DFT results

Li2 O1 (Fm-3m), -3% isotropic strain within the (001) plane | GW (G0W0@PBEsol) | theoretical band gap: 7.46 eV [measured: unstrained Li2 O1 (Fm-3m): band gap 8.0 eV]
CaAuBi (F-43m) | r²SCAN+D3(BJ) | volume: 27.0 Å³ per atom [measured: volume 26.80 Å³/atom (diffraction)]
iron pyrite (FeS2), 15 GPa | DFT-PBEsol (remark: without LO-TO splitting) | highest zone-center phonon frequency: 488 cm⁻¹ [measured: FeS2 (pyrite, cubic, Pa-3) at ambient pressure: highest zone-centre phonon 430 cm⁻¹ (single crystal, 300 K, micro-Raman)]
fcc Ag, +0.75% isotropic strain within the (001) plane | DFT-PBEsol | resistivity at 300 K: 1.7 μΩ cm [measured: unstrained Ag (Fm-3m): resistivity 1.63 μΩ cm (293 K)]